First-principles data

HSE06 hybrid DFT gives Na2SrSbH in P4/mmm a calculated band gap of 0.85 eV.
PET-OMat-S (machine-learned potential) gives Au₄Zn₃ in I4/mmm a lowest optical phonon at the zone centre (negative if imaginary) of 31.67 cm⁻¹.
PBEsol+D3(BJ) predicts that CdAlSiN₃ in P2₁ (+3% biaxial strain in the (100) plane) has a calculated smallest direct gap of 2.529 eV.
PET-OMat-S (machine-learned potential) gives KN₃ in R-3m a shear modulus (Hill average) of 4.75 GPa, a Young's modulus (Hill average) of 13.00 GPa, an elastic constant C11 of 21.56 GPa, an elastic constant C12 of 7.96 GPa, an elastic constant C13 of 14.62 GPa and an elastic constant C33 of 46.63 GPa.
rVV10 predicts that Ge₃Sb₂S₆ in R3m has a density of states within about 0.4 eV of the Fermi level of 0.200 states/eV per atom, a shear modulus (Hill average) of 16.21 GPa, a Young's modulus (Hill average) of 41.84 GPa, an elastic constant C11 of 65.54 GPa, an elastic constant C12 of 27.39 GPa and an elastic constant C13 of 22.42 GPa.
DFT (PBEsol) gives Cs2ThBr3Cl2I in Fmm2 a hole mass (harmonic mean over directions) of 1.002 m_e and a highest zone-centre vibration of the computed cell of 274.5 cm⁻¹.
HSE06 hybrid DFT gives Ba₂CrSbO₆ in Fm-3m a calculated band gap of 2.73 eV.
DFT (PBEsol) gives LaAg₄Zn₂ in I4/mmm an elastic constant C33 of 173.6 GPa, an elastic constant C44 of 22.80 GPa, a Poisson's ratio (Hill average) of 0.365, a longitudinal speed of sound in a polycrystal of 3.799 km/s, a transverse speed of sound in a polycrystal of 1.749 km/s and an elastic Debye temperature of 222.2 K.
MN15-L predicts that ScGaAlN₃ in I4mm (+1.6% uniaxial strain along [001]) has a calculated smallest direct gap of 1.483 eV.
DFT (PBEsol) gives HfTiPd₂Cu₂Al₂ in P-4m2 a formation energy of -0.58 eV per atom.
MACE-MPA-0 (machine-learned potential) predicts that Cd₄Zn₂SeS₃Te₂ in C2 (-4.5% biaxial strain in the (001) plane) has a lowest optical phonon at the zone centre (negative if imaginary) of 25.80 cm⁻¹.
r2SCAN meta-GGA gives Ba2SrLa3Ca6 in I4mm (+3% biaxial strain in the (110) plane, other dimensions held) a calculated band gap of 0.00 eV.
HSE06 hybrid DFT predicts that RbAuSe in Cmcm has a density of 5.781 g/cm³, a mean distance to the nearest neighbour of 2.788 Å, a lattice constant a of 6.921 Å, a lattice constant b of 8.446 Å, a lattice constant c of 7.104 Å and a mean distance from the Rb site to its 13 nearest neighbours of 3.855 Å. In the lab, it shows a = 6.782, b = 8.332, c = 6.744 Å (diffraction, on the paper's own axes).
MACE-MPA-0 (machine-learned potential) predicts that Cu₃S₂ in R32 (remark: without LO-TO splitting) has a highest zone-center phonon frequency of 278 cm⁻¹.
r2SCAN meta-GGA predicts that orthorhombic Cu₂GeSe₃ (-1% biaxial strain in the (001) plane) (remark: without LO-TO splitting) has a highest zone-center phonon frequency of 274 cm⁻¹.
DFT (PBEsol) predicts that CuAl in P2/m has a volume of 13.2 Å³ per atom. When CuAl (C2/m) is measured, the volume is 14.03 Å³/atom (diffraction).